## hexagonal Y3Au2Ag3 (space group #189), [11-20] axis strained uniaxially by +1%
DFT (PBEsol) results
density of states within about 0.2 eV of the Fermi energy: 0.601 states/eV per atom
energy difference ΔE with respect to the unstrained lattice: 0.517 meV/atom
σ_uniaxial (tensile > 0): 0.859 GPa

## TiCr2Pd9 (space group P4/mmm)
DFT-LDA results
density of states within about 0.4 eV of the Fermi energy: 1.020 states/eV per atom
spin polarization near the Fermi level: 44.81 %
max. atomic spin moment m_s: 2.903 μB

## monoclinic Zr4RuSi4 (space group #12), [010], [001] shear strain component = +3.6%
revTPSS results
density of states within about 0.2 eV of the Fermi energy: 0.477 states/eV per atom

## C7H6IN3O4S2 (space group P1)
rVV10 results
remark: without LO-TO splitting
maximum zone-center phonon frequency (no LO-TO splitting): 3378 cm⁻¹

## hexagonal Pt2B (space group #194)
DFT (PBEsol) results
density of states within about 0.2 eV of the Fermi energy: 0.573 states/eV per atom

## Mo2Sn2S7Se (space group P3m1), at 1 GPa
rVV10 results
remark: doubtful: the average over energy may be far from the value at the Fermi level itself, and can even change the other way
density of states within about 0.4 eV of the Fermi energy: 0.395 states/eV per atom

## cubic La2SbSe (space group #227)
DFT (PBEsol) results
E_f: -1.64 eV per atom

## orthorhombic Cu4InSn2Sb (space group #25)
PET-OMat-S (machine-learned potential) results
softest optical mode frequency at q = 0 (negative if unstable): 47.84 cm⁻¹

## V6WSi (space group Pm-3)
r2SCAN meta-GGA results
Poisson's ratio (Hill): 0.324
polycrystalline longitudinal elastic wave velocity v_l: 6.338 km/s
transverse sound velocity v_t of the polycrystalline aggregate: 3.235 km/s
Debye temperature Θ_D from the average sound velocity: 453.6 K

## rhombohedral Ag3GeF7 (space group #160), [11-20] axis strained uniaxially by +1.5%
DFT (PBEsol) results
cell volume per atom: 13.0 A^3/atom

## tetragonal VFe (space group #123)
mTASK results
remark: doubtful
net magnetic moment μ: 0.84 μB/atom
observed: VFe (Pm-3m): net moment = 0.41 μB/atom (roughly)

## chalcopyrite CuAlSe2, (100) plane strained biaxially by +1.5%
HSE06 hybrid DFT results
c-axis lattice parameter: 11.20 Å
volumetric mass density: 4.658 g/cc
mean nearest-neighbor separation: 2.420 Å
shortest Al–neighbor distance in the first coordination shell: 2.407 Å
largest Al–ligand distance in the first coordination shell: 2.409 Å
perpendicular strain ε_⊥ along the (100) normal: -1.703 %
observed: unstrained CuAlSe2 (I-42d): a = 5.6, c = 10.9 Å (experimental value quoted from Hahn et al.); unstrained CuAlSe2 (chalcopyrite, I-42d): density = 4.7 g/cm³

## tetragonal Hf4MoGa (space group #124)
OFR2 results
density of states within about 0.4 eV of the Fermi energy: 0.932 states/eV per atom

## GeH3F2NOS (space group P-1), at 0.5 GPa
HSE06+D3 results
calculated lowest direct bandgap: 7.063 eV

## rhombohedral TiNBr (space group #166), (0001) plane strained biaxially by +0.75%
r2SCAN+D3(BJ) results
cell volume per atom: 16.2 A^3/atom
observed: unstrained TiNBr (Pmmn): volume = 18.26 Å³/atom (diffraction)

## tetragonal Ti2Co (space group #139)
HSE03 results
density of states within about 0.2 eV of the Fermi energy: 0.626 states/eV per atom
spin polarization near the Fermi level: 12.12 %
max. atomic spin moment m_s: 1.657 μB